Computed values

r²SCAN predicts that InCu₄Sn [F4̄3m] has a density of 8.989 g/cm³, a mean distance to the nearest neighbour of 2.658 Å, a lattice constant a of 7.116 Å and a mean distance from the In site to its 16 nearest neighbours of 2.983 Å.
GGA-PBEsol predicts that CaWSeO₃ [P1] has a density of 5.757 g/cm³, a mean distance to the nearest neighbour of 1.975 Å, a lattice constant a of 5.857 Å, a lattice constant b of 5.997 Å, a lattice constant c of 6.600 Å and a mean distance from O to its nearest neighbour of 1.788 Å.
r²SCAN gives Li₂ScGaSe₄ [I4̄] a density of 3.693 g/cm³, a mean distance to the nearest neighbour of 2.475 Å, a lattice constant a of 5.924 Å, a lattice constant c of 11.39 Å and a mean distance from the Se site to its 4 nearest neighbours of 2.534 Å.
r²SCAN predicts that LaSb₂O₄Cl [P4/mmm] has a density of 6.009 g/cm³, a mean distance to the nearest neighbour of 2.356 Å, a lattice constant a of 3.850 Å, a lattice constant c of 8.985 Å and a mean distance from the La site to its 8 nearest neighbours of 2.474 Å.
r²SCAN gives Au₂ZnGe [Fm3̄m] a density of 12.91 g/cm³, a mean distance to the nearest neighbour of 2.811 Å, a lattice constant a of 6.493 Å and a mean distance from the Au site to its 8 nearest neighbours of 2.811 Å.
r²SCAN gives TaSi5Mo2Ru4 [I4/mmm] a density of 9.461 g/cm³, a mean distance to the nearest neighbour of 2.578 Å, a lattice constant a of 4.215 Å, a lattice constant c of 18.13 Å and a mean distance from the Ta site to its 8 nearest neighbours of 2.616 Å.
r²SCAN gives CaGa₂P₂O₇ [R32] a density of 3.323 g/cm³, a mean distance to the nearest neighbour of 1.729 Å, a lattice constant a of 5.030 Å, a lattice constant c of 24.18 Å and a mean distance from the P site to its 3 nearest neighbours of 1.637 Å.
GGA-PBEsol gives chalcopyrite-type CuPN₂ a density of 5.374 g/cm³, a mean distance to the nearest neighbour of 1.757 Å, a lattice constant a of 4.419 Å, a lattice constant c of 7.756 Å and a mean distance from the Cu site to its 4 nearest neighbours of 2.066 Å. In experiments on CuPN2 (I-42d), a = 4.503, c = 7.616 Å (powder X-ray diffraction).
r²SCAN predicts that Ba2TeO [P4/mmm] has a density of 4.973 g/cm³, a mean distance to the nearest neighbour of 3.265 Å, a mean distance from O to its 6 nearest neighbours of 3.268 Å and a mean distance from Te to its 6 nearest neighbours of 3.268 Å.
r2SCAN+D3(BJ) predicts that HfTeSe [C2/m] has a density of 7.535 g/cm³, a mean distance to the nearest neighbour of 2.736 Å, a lattice constant a of 14.51 Å, a lattice constant b of 3.870 Å, a lattice constant c of 6.682 Å and a β of the conventional cell of 115.2 °.
r²SCAN gives MgZrPdCu [F4̄3m] a density of 7.074 g/cm³, a mean distance to the nearest neighbour of 2.792 Å, a lattice constant a of 6.448 Å and a mean distance from the Cu site to its 8 nearest neighbours of 2.792 Å.
HSE predicts that Cu₂AlGaCl₈ [C2] has a density of 2.498 g/cm³, a mean distance to the nearest neighbour of 2.203 Å, a lattice constant a of 8.208 Å, a lattice constant b of 10.01 Å, a lattice constant c of 8.208 Å and a β of the conventional cell of 90.02 °.
r²SCAN gives Ti2TaAu [Ama2] a density of 11.71 g/cm³, a mean distance to the nearest neighbour of 2.626 Å, a lattice constant a of 5.102 Å, a lattice constant b of 7.266 Å, a lattice constant c of 7.246 Å and a mean distance from the Ta site to its 14 nearest neighbours of 2.976 Å.
r²SCAN predicts that NbCu [P4/mmm] has a density of 8.790 g/cm³, a mean distance to the nearest neighbour of 2.745 Å, a lattice constant a of 2.745 Å, a lattice constant c of 3.922 Å and a mean distance from the Cu site to its 12 nearest neighbours of 2.755 Å.
r²SCAN predicts that TiSiO₄ (titanium orthosilicate) [I4̄m2] has a density of 1.887 g/cm³, a mean distance to the nearest neighbour of 1.649 Å, a lattice constant a of 5.585 Å, a lattice constant c of 7.896 Å and a mean distance from the Ti site to its 4 nearest neighbours of 1.801 Å.
r²SCAN gives CdHgSe2 [P3m1] (3 + 3 superlattice) a density of 6.689 g/cm³, a mean distance to the nearest neighbour of 2.665 Å, a lattice constant a of 4.356 Å, a lattice constant c of 21.34 Å, a mean distance from Cd to its 4 nearest neighbours of 2.660 Å and a mean distance from Hg to its 4 nearest neighbours of 2.675 Å.
r²SCAN gives MgAgF₃ [R3̄] a density of 4.711 g/cm³, a mean distance to the nearest neighbour of 2.055 Å, a lattice constant a of 5.291 Å, a lattice constant c of 16.50 Å and a mean distance from the F site to its 3 nearest neighbours of 2.123 Å.
r²SCAN gives GaAl3As3P [R3m] a density of 3.794 g/cm³, a mean distance to the nearest neighbour of 2.414 Å, a lattice constant a of 7.954 Å, a lattice constant c of 9.741 Å and a mean distance from the P site to its 4 nearest neighbours of 2.395 Å.
r²SCAN gives Ru3Al5 [P-6m2] a density of 6.293 g/cm³, a mean distance to the nearest neighbour of 2.566 Å, a lattice constant a of 2.875 Å, a lattice constant c of 16.15 Å and a mean distance from the Ru site to its 12 nearest neighbours of 2.707 Å.
r²SCAN gives YCuAg3Zn2 [Fmm2] a density of 8.394 g/cm³, a mean distance to the nearest neighbour of 2.641 Å, a lattice constant a of 5.169 Å, a lattice constant b of 9.485 Å, a lattice constant c of 9.794 Å and a mean distance from Cu to its 11 nearest neighbours of 2.826 Å.
GGA-PBEsol gives Y₃SnC [Pm3̄m] a density of 5.848 g/cm³, a mean distance to the nearest neighbour of 2.616 Å, a lattice constant a of 4.833 Å and a mean distance from the Sn site to its 12 nearest neighbours of 3.417 Å.
r²SCAN predicts that MoRu₃Al₂ [Cmmm] has a density of 9.084 g/cm³, a mean distance to the nearest neighbour of 2.610 Å, a lattice constant a of 4.282 Å, a lattice constant b of 12.77 Å, a lattice constant c of 3.029 Å and a mean distance from the Mo site to its 8 nearest neighbours of 2.613 Å.
HSE predicts that vacancy-ordered double perovskite cesium hafnium bromide has a density of 4.431 g/cm³, a mean distance to the nearest neighbour of 2.912 Å, a lattice constant a of 11.15 Å and a mean distance from the Br site to its first shell of neighbours of 2.617 Å. As measured, it has a = 10.91 Å (K2PtCl6 type).
r²SCAN predicts that Ca₂Al₃InO₈ [Pm] has a density of 4.261 g/cm³, a mean distance to the nearest neighbour of 1.987 Å, a lattice constant a of 5.773 Å, a lattice constant b of 3.848 Å, a lattice constant c of 7.241 Å and a β of the conventional cell of 101.9 °.
HSE06+D3 gives PSI [P3m1] a density of 4.284 g/cm³, a mean distance to the nearest neighbour of 2.537 Å, a lattice constant a of 3.641 Å, a lattice constant c of 6.412 Å and a mean distance from the P site to its 3 nearest neighbours of 2.393 Å.
r²SCAN gives Pd5PtAg2 [P2/m] a density of 12.67 g/cm³, a mean distance to the nearest neighbour of 2.778 Å, a lattice constant a of 4.807 Å, a lattice constant b of 2.789 Å, a lattice constant c of 9.364 Å and a β of the conventional cell of 100.2 °.
HSE gives K₅CuSbAs [R3m] a density of 2.787 g/cm³, a mean distance to the nearest neighbour of 3.071 Å, a lattice constant a of 5.848 Å, a lattice constant c of 27.51 Å and a mean distance from the K site to its first shell of neighbours of 3.925 Å.
r²SCAN predicts that BaSrCdBr₆ [Imm2] has a density of 4.486 g/cm³, a mean distance to the nearest neighbour of 2.969 Å, a lattice constant a of 5.615 Å, a lattice constant b of 7.406 Å, a lattice constant c of 14.54 Å and a mean distance from the Br site to its first shell of neighbours of 3.450 Å.
r²SCAN gives MoNb₂CN₂ [I4/mmm] a density of 8.289 g/cm³, a mean distance to the nearest neighbour of 2.139 Å, a lattice constant a of 3.106 Å, a lattice constant c of 13.36 Å and a mean distance from the Mo site to its 6 nearest neighbours of 2.214 Å.
r²SCAN predicts that AgAu₅Ga₂ [I4/mmm] has a density of 14.86 g/cm³, a mean distance to the nearest neighbour of 2.822 Å, a lattice constant a of 6.688 Å, a lattice constant c of 6.159 Å and a mean distance from the Ga site to its 12 nearest neighbours of 2.952 Å.
r²SCAN gives Mn3PdPt2Ni6 [C2/m] a density of 11.19 g/cm³, a mean distance to the nearest neighbour of 2.599 Å, a lattice constant a of 9.006 Å, a lattice constant b of 5.228 Å, a lattice constant c of 6.389 Å and a β of the conventional cell of 90.38 °.
r2SCAN+D3(BJ) gives WMoS₃Te [P3m1] a density of 7.135 g/cm³, a mean distance to the nearest neighbour of 2.463 Å, a lattice constant a of 3.255 Å, a lattice constant c of 12.77 Å and a mean distance from the Mo site to its 6 nearest neighbours of 2.422 Å.